{"formula": "Hf1 N2 Zr1", "sg": "P4/nmm, tetragonal", "case": "(001) in-plane biaxial strain of -1%", "xc": "SevenNet-0 (machine-learned potential)", "strain energy [meV per atom]": 3.252, "mean in-plane normal stress in the tension-positive convention [GPa]": -4.327}
{"formula": "IrPt", "sg": "Pm-3m", "xc": "DFT-PBEsol", "electronic density of states near the Fermi level (within about 0.2 eV) [states/eV per atom]": 1.514, "⟨v_F⟩ [10⁵ m/s]": 3.600, "ΔE (vs. Cmmm phase) [meV per atom]": 188.9}
{"formula": "Cd1 Hg1 Se2", "sg": "P3m1, trigonal", "case": "(0001) in-plane biaxial strain of -0.5%", "xc": "DFT-HSE06", "calculated VBM–CBM gap [eV]": 0.6}
{"formula": "cinnabar mercury telluride", "case": "(0001) in-plane biaxial strain of -0.5%", "xc": "DFT-HSE06", "calculated lowest direct band-gap energy E_dir [eV]": 1.272, "measured": "unstrained HgTe (F-43m): band gap = 0 eV (a semimetal, at an unstated temperature)"}
{"formula": "gallium antimonide-I", "xc": "DFT (LDA)", "remark": "doubtful: the gap is so narrow that the bands may be crossed or inverted", "calculated lowest direct band-gap energy E_dir [eV]": 0.078, "measured": "band gap = 0.81 eV (zincblende, 4 K)"}
{"formula": "GeSc4Te7", "sg": "P-3m1", "case": "+1.6% biaxial strain in the (0001) plane, other dimensions held", "xc": "rev-vdW-DF2", "hole conductivity effective mass (directional harmonic mean) [m₀]": 0.461, "strain energy [meV per atom]": 3.799, "mean in-plane normal stress in the tension-positive convention [GPa]": 1.373}
{"formula": "Mo1 Ru1", "sg": "P4/mmm, tetragonal", "case": "in the TaRu lattice", "xc": "r2SCAN+rVV10", "electronic density of states near the Fermi level (within about 0.2 eV) [states/eV per atom]": 1.595, "⟨v_F⟩ [10⁵ m/s]": 4.046}
{"formula": "In1 O7 Sc1 Si2", "sg": "C2, monoclinic", "case": "(010) in-plane biaxial strain of +1%", "xc": "r2SCAN+rVV10", "hole conductivity effective mass (directional harmonic mean) [m₀]": 2.284}
{"formula": "Ag1 Al1", "sg": "P213, cubic", "xc": "EAM (force field)", "remark": "without LO-TO splitting", "ω_max(Γ) [cm⁻¹]": 263}
{"formula": "Hg5 Se1 Te4", "sg": "R3m, rhombohedral", "xc": "DFT-PBEsol", "theoretical density [g/cm³]": 7.876, "mean nearest-neighbour (NN) spacing [Å]": 2.774, "a [Å]": 4.564, "length of lattice vector c [Å]": 55.84, "average distance from the Hg site to its 4 nearest neighbors [Å]": 2.795}
{"formula": "Ge2 Si1 Sn1", "sg": "P-4m2, tetragonal", "case": "uniaxially strained by -1% along [100]", "xc": "DFT (LDA)", "cell volume per atom [Å³/atom]": 24}
{"formula": "LiZnSb (lithium zinc antimonide)", "sg": "P4/nmm, tetragonal", "case": "(100) in-plane biaxial strain of +1%", "xc": "rev-vdW-DF2", "cell volume per atom [Å³/atom]": 22}